DFT results

Compound & Symmetry & Functional & B [GPa] & experiment \\
\hline
Ta$_8$Ba$_{20}$O$_{39}$ & C2, No. 5 & r2SCAN & 94.7 & - \\
ZrO$_5$S & Pnma, No. 62 & r2SCAN & 107 & - \\
Ga$_2$InLa$_5$ & I4/mcm, No. 140 & r2SCAN & 38.0 & - \\
TaTiSr$_2$O$_6$ & P4/mmm, No. 123 & r2SCAN+U & 175 & - \\
YbBr$_2$ & Pnnm, No. 58 & r2SCAN+rVV10 & 26.9 & - \\
La5AgIn4 & P4/mmm & r2SCAN & 49.0 & - \\
RhNi$_2$CoLa$_8$ & P2/m, No. 10 & r2SCAN & 22.1 & - \\
CdTe & R-3m, No. 166 & r2SCAN+rVV10 & 15.2 & CdTe (4-coordinated): bulk modulus 42 GPa \\
RbIn3S5 & P2/m & r2SCAN+rVV10 & 42.4 & - \\
Ru$_4$Zr$_5$Mg & P4/mmm, No. 123 & r2SCAN & 125 & - \\
Ti$_3$CaO$_7$ & Pnma, No. 62 & r2SCAN & 29.5 & - \\
Nb3Au & Pm-3n & r2SCAN & 191 & - \\
NiSr$_2$Ba$_6$ & Fm-3m, No. 225 & r2SCAN & 9.4 & - \\
Sb$_2$Se$_3$ & R-3c, No. 167 & r2SCAN+rVV10 & 23.1 & Sb2Se3 (Pnma): bulk modulus 30 GPa (powder, pressure-volume equation of state) \\
PdIrLa$_4$Te$_2$ & P2/m, No. 10 & r2SCAN+rVV10 & 62.2 & - \\
CaF$_2$ & Pnma, No. 62 & r2SCAN & 84.8 & bulk modulus 74 GPa (powder, diamond-anvil X-ray diffraction) \\